compound	space group	case	experimental value	method	remark	result
Mg₂Sc₂Au₃Zn	P-4m2	-	-	DFT-LDA	-	DOS near EF (about ±0.2 eV) 0.531 states/eV per atom
HfZrTi2Ge2Si6	C2	-	-	PET-MAD-S 1.6 (machine-learned potential)	-	ΔEf -0.5 eV/atom
Li₂CaSi	F-43m	-	-	GGA-PBEsol	doubtful: the gap is so narrow that the bands may be inverted	harmonic mean of the directional hole effective masses 0.614 m0
Sb2S2Se	R-3m	at 3 GPa	-	optPBE-vdW	-	V/N 25 Å³ per atom
gamma-FeSi₂	-	-	FeSi2 (β-lebeauite, Cmce): formation enthalpy = -19.4 kcal/mol (298 K)	HSE06 hybrid DFT	-	ΔEf 0.2 eV/atom
BaSr5Si2O10	Fmm2	-1.2% biaxial strain in the (001) plane	-	GW (G0W0 from r2SCAN)	-	calculated energy gap 5.7 eV
LuInSe₂	R3m	-1% biaxial strain in the (0001) plane	-	GGA-PBEsol	-	V/N 26 Å³ per atom
TiRu₂Al₃	P4/mmm	-	-	OFR2	-	V/N 14 Å³ per atom
Mg₅Zn₂O₇	I4/mmm	-	-	r2SCAN meta-GGA	-	V/N 9 Å³ per atom
AgGa₄AlTe₈	P-42m	-	-	r2SCAN+SOC	doubtful	electron effective mass m* 0.26 m0
KAgCaSeS	P-1	-	-	r2SCAN meta-GGA	-	calculated energy gap 2.8 eV
MgZnCdSnSe₄	I-4	-	-	HSE06 hybrid DFT	-	mass density 4.575 g/cm3; mean distance to the closest neighbouring atom 2.584 Å; unit-cell edge length a 6.108 Å; lattice constant c 12.39 Å; mean distance d_avg of the 4 nearest atoms from the Sn site 2.887 Å
TiWSi₂O₈	Imm2	-	-	GGA-PBEsol	-	spin polarization around the Fermi energy 11.59 %; highest spin moment of any atom 0.323 μB
BaPO₃	R3m	-	-	HSE06 hybrid DFT	-	V/N 26 Å³ per atom
Ti₂SeO	P-62m	-	-	LAK	doubtful: it includes the strain energy of another functional's geometry	mixing energy relative to TiO and TiSe in the P-6m2 structure 456.8 meV atom⁻¹
CaZn₂Sn	Fm-3m	-	-	PET-MAD-S 1.6 (machine-learned potential)	without LO-TO splitting	ω_max(Γ) 190 cm⁻¹
delafossite AgAlO₂	R-3m	+1.5% biaxial strain in the (10-10) plane, other dimensions held	-	evGW0@PBEsol	-	calculated smallest valence-to-conduction band gap at the same k-point 4.041 eV
AuBC₄N₄	P-43m	-	-	GGA-PBEsol	doubtful	electron effective mass m* 2.75 m0
NbIr	P2/m	-	NbIr (P4/mmm): volume = 15.66 Å³/atom (diffraction)	HISS	-	V/N 16 Å³ per atom
HfSnO₄	Cmmm	-	-	r2SCAN+D3(BJ)-ATM	-	calculated energy gap 3.1 eV
MgSc₃Mn₂	P4/mmm	on the lattice of MgSc3Ru2	-	r2SCAN meta-GGA	-	net spin moment 0.9 μB/atom
Cs₂POF₅	I4mm	-	-	MS-PBEl	-	ΔEf -2.6 eV/atom
15R-SiC	-	at 5 GPa	SiC (P3m1) at ambient pressure: volume = 10.33 Å³/atom (diffraction)	PET-OMat-S (machine-learned potential)	-	V/N 10 Å³ per atom
Ta4Ni5Ir3	C2/m	-	-	r2SCAN meta-GGA	-	DOS near EF (about ±0.4 eV) 0.791 states/eV per atom; highest Γ-point phonon frequency of the simulation cell 237.8 cm⁻¹; mixing energy relative to TaIr₂ and TaNi₂ in the Cmmm structure 6.724 meV atom⁻¹